With PBEsol, we obtain for LaCuCoGe2 (I-4m2) a lattice constant a of 4.141 Å, a lattice constant c of 10.02 Å, a density of 7.860 g/cm³ and a mean distance to the nearest neighbour of 2.554 Å.

With vdW-DF-cx, we obtain for IrPt (Pm-3m) (in the CoPt lattice) a density of states within about 0.2 eV of the Fermi level of 1.247 states/eV per atom.

With PBEsol, we obtain for In2Ga3AlP6 (P3m1) a transverse speed of sound in a polycrystal of 3.183 km/s and an elastic Debye temperature of 377.2 K.

With HSE06@PBE, we obtain for akimotoite (magnesium metasilicate) a calculated smallest direct gap of 8.072 eV. In the lab, MgSiO3 (enstatite, Pbca) shows a band gap of 8.8 eV (300 K, normal-incidence specular reflectance).

Calculations on Ba2PCl (R-3m) ((10-10)-plane biaxial strain: +3%) with PBEsol (remark: doubtful) yield a mean electronic relative permittivity of 5.666 and a long-wavelength refractive index (mean over directions) of 2.380.

With r²SCAN, we obtain for NaGa4 (I4/mmm) (-1.2% biaxial strain in the (001) plane) a volume of 19.1 Å³/atom. In experiments on unstrained NaGa4 (I4/mmm), the volume is 19.96 Å³/atom (diffraction).

Calculations on ε-lutetium sesquisulfide with TPSS (remark: doubtful: the result may have an error that comes from the set-up or the analysis) yield a mean electron mass of 0.83 m_e.

Calculations on WAsI (P-6m2) with rev-vdW-DF2 yield an energy of formation of 0.32 eV/atom.

Calculations on NaTlZn2F6 (Pmm2) with PBEsol yield a lowest optical phonon at the zone centre (negative if imaginary) of 56.83 cm⁻¹, a mean electronic relative permittivity of 2.845 and a long-wavelength refractive index (mean over directions) of 1.687.

Calculations on Sc2V2IrCu (P4/mmm) with WC yield a density of states within about 0.2 eV of the Fermi level of 0.810 states/eV per atom.

Calculations on Ca2AgSn (Amm2) (uniaxial strain ∥ [001]: -2.4%) with PBE yield a volume of 28.3 Å³/atom.

Calculations on a two-dimensional (2D) nanosheet of ZrSSe (in-plane strain: +3%, biaxial) with HSE06 (remark: doubtful) yield an ionization energy of 6.44 eV.

With PBEsol, we obtain for CdMn2O3 (C2/m) (antiferromagnetic order between adjacent (010) planes) a largest spin moment on one atom of 4.394 μB and an energy relative to the ferromagnetic start of -59.89 meV per Mn atom.

Calculations on Li3Fe3OF7 (Cc) with PBE+U yield an energy of formation of -2.66 eV/atom.

Calculations on In6Sb5N (P31m) with r2SCAN+rVV10 yield a density of states within about 0.4 eV of the Fermi level of 0.075 states/eV per atom.

Calculations on MnCoNi6 (P4/mmm) (+1.5% uniaxial strain along [001]) with PBE yield a volume of 11.2 Å³/atom.

With r²SCAN, we obtain for FeO (P42/mmc) (remark: not the ground state) a density of states within about 0.2 eV of the Fermi level of 0.507 states/eV per atom, a mean Fermi velocity of 2.469 10⁵ m/s, a spin polarisation near the Fermi level of -68.58 % and a largest spin moment on one atom of 3.604 μB. In the lab, FeO (Fm-3m) shows an ordered moment of 4.03 μB (for Fe, for the composition Fe₀.₉₉O, at 8 K, by neutron diffraction, on a powder).

Calculations on BaTaS3 (P63/mmc) (on the lattice of BaTiS3) with LDA yield a calculated band gap of 0.00 eV.

Calculations on Ga3Al2As4Sb (R3m) with PET-MAD-S 1.6 (machine-learned potential) yield a shear modulus (Hill average) of 37.13 GPa and a Young's modulus (Hill average) of 92.66 GPa.

With PET-OMat-S (machine-learned potential), we obtain for Pd2GeSi (P21) (+1.2% biaxial strain in the (001) plane) an energy relative to the unstrained cell of 1.207 meV/atom and a mean in-plane stress, positive in tension of 1.106 GPa.

Calculations on GaSbSe2Te (R3m) with MACE-MPA-0+D3(BJ) (machine-learned potential) yield an energy of formation of -0.31 eV/atom.

Calculations on Mn3AgZn4 (Cmmm) with SevenNet-l3i5 (machine-learned potential) yield a lowest optical phonon at the zone centre (negative if imaginary) of 70.67 cm⁻¹.

Calculations on C3Si2 (R3m) ((11-20)-plane biaxial strain: -3%) with GFN1-xTB (tight binding) yield a volume of 9.9 Å³/atom.

With PBE, we obtain for NiCuAl2 (P4/mmm) ((110)-plane biaxial strain: -4.5%) a density of states within about 0.2 eV of the Fermi level of 0.245 states/eV per atom, a mean Fermi velocity of 8.732 10⁵ m/s, an energy relative to the unstrained cell of 51.42 meV/atom and a mean in-plane stress, positive in tension of -15.76 GPa.

With LDA, we obtain for VFeP2S6 (C2) ((001)-plane biaxial strain: -1%) (remark: doubtful: the gap is so narrow that the bands may be crossed or inverted) a calculated band gap of 0.05 eV.

With PBEsol, we obtain for VMoGeSi3 (Amm2) a volume of 13.4 Å³/atom.

Calculations on AsFe2SbO6 (R3m) with MACE-MPA-0 (machine-learned potential) (remark: not the ground state) yield a lowest optical phonon at the zone centre (negative if imaginary) of 38.60 cm⁻¹.

With HSEsol, we obtain for ordered CsCl0.5Br0.5 (P4mm) a calculated band gap of 5.44 eV.

Calculations on ordered RuGe0.25Si0.75 (R3) with r²SCAN yield a shear modulus (Hill average) of 106.8 GPa, a Young's modulus (Hill average) of 274.4 GPa, an elastic constant C11 of 375.1 GPa, an elastic constant C12 of 142.3 GPa and an elastic constant C13 of 118.9 GPa.

With PBEsol, we obtain for NbZr2O6 (P-3m1) (remark: without LO-TO splitting) a top optical phonon of 566 cm-1.

With PBE, we obtain for Sc3Zn2CdGa3O12 (Cm) (uniaxial strain ∥ [010]: -1%) a calculated smallest direct gap of 2.229 eV.

With GFN1-xTB (tight binding), we obtain for ordered InP0.4As0.6 (Imm2) a shear modulus (Hill average) of 18.16 GPa, a Young's modulus (Hill average) of 49.36 GPa, a Poisson's ratio (Hill average) of 0.359, a Vickers hardness (empirical estimate) of 2.743 GPa, a longitudinal speed of sound in a polycrystal of 3.978 km/s and a transverse speed of sound in a polycrystal of 1.866 km/s.